Computed values

tetragonal NbO(AsO₄) [No. 129] by HSE06 => computed lowest direct bandgap 5.49 eV
monoclinic CdZn₂O₃ [No. 9] by HSE06 => computed lowest direct bandgap 1.73 eV, crystal density 6.09 g/cm^3, E_compound − E_competing phases 31 meV atom⁻¹
takedaite (tricalcium borate) by HSE06 => computed lowest direct bandgap 6.76 eV
KAlSb4 [Pnma] by HSE06 => computed lowest direct bandgap 0.71 eV
orthorhombic MgZr₂O₅ [No. 63] by HSE06 => computed lowest direct bandgap 6.17 eV
hexagonal NaTlO [No. 186] by HSE06 => computed lowest direct bandgap 2.59 eV
Ag2CdSiS4 [Pmn21] by HSE06 => computed lowest direct bandgap 2.21 eV; vs experiment: band gap 2.56 eV (powder, diffuse reflectance)
monoclinic Cu₂SiS₃ [No. 9] by HSE06 => computed lowest direct bandgap 2.46 eV; vs experiment: band gap 2.56 eV (powder)
LiIn5O8 [F-43m] by HSE06 => computed lowest direct bandgap 2.49 eV, computed Eg^SOC 2.49 eV, crystal density 6.41 g/cm^3, E_compound − E_competing phases 48 meV atom⁻¹
Ca2NdTaO6 [P21] by HSE06 (remark: 4f levels left out) => computed lowest direct bandgap 6.13 eV
rhombohedral SrGa₂Br₆ [No. 146] by HSE06 => computed lowest direct bandgap 4.22 eV
tetragonal lithium indium ditelluride [No. 122] by HSE06+D3 => computed lowest direct bandgap 2.47 eV, crystal density 5.08 g/cm^3, E_compound − E_competing phases -23 meV atom⁻¹; vs experiment: band gap 1.46 eV (chalcopyrite), density 4.87 g/cm³ (tetragonal)
monoclinic Ba₅Nb₂O₉(O₂) [No. 15] by HSE06 => computed lowest direct bandgap 4.24 eV, computed Eg^SOC 4.23 eV, crystal density 5.97 g/cm^3, E_compound − E_competing phases 10 meV atom⁻¹
monoclinic Li₄CoMn₃(PO₄)₄ [No. 6] by r2SCAN+U => computed lowest direct bandgap 3.01 eV
BaTiOF4 [Pbcm] by HSE06 => computed lowest direct bandgap 5.19 eV, computed Eg^SOC 5.19 eV
monoclinic Ca₃MnO₄ [No. 12] by r2SCAN+U => computed lowest direct bandgap 3.48 eV
orthorhombic Ca₅In₂As₆ [No. 55] by HSE06 => computed lowest direct bandgap 0.93 eV
orthorhombic silver metagermanate [No. 36] by HSE06 => computed lowest direct bandgap 1.55 eV
tetragonal SrCu₂O₂ [No. 141] by HSE06 => computed lowest direct bandgap 3.23 eV, crystal density 5.54 g/cm^3, E_compound − E_competing phases -8 meV atom⁻¹; vs experiment: band gap 3.3 eV (298 K), density 5.51 g/cm³ (single crystal, direct density measurement)
cubic barium holmium niobate [No. 225] by HSE06 (remark: 4f levels left out) => computed lowest direct bandgap 4.49 eV
triclinic BGGS [No. 1] by HSE06 => computed lowest direct bandgap 3.55 eV, computed Eg^SOC 3.54 eV, crystal density 3.76 g/cm^3, E_compound − E_competing phases 19 meV atom⁻¹; vs experiment: BaGa2GeS6 (R3): band gap 3.37 eV; BaGa2GeS6 (trigonal, R3): band gap 3.26 eV, density 3.902 g/cm³ (calculated from lattice parameters, X-ray)
monoclinic Sr₂MgTeO₆ [No. 12] by HSE06 => computed lowest direct bandgap 4.64 eV
Sc4O4TeS2 [Amm2] by HSE06 => computed lowest direct bandgap 1.21 eV
Zn5SeS4 [I-4m2] by HSE06 => computed lowest direct bandgap 3.11 eV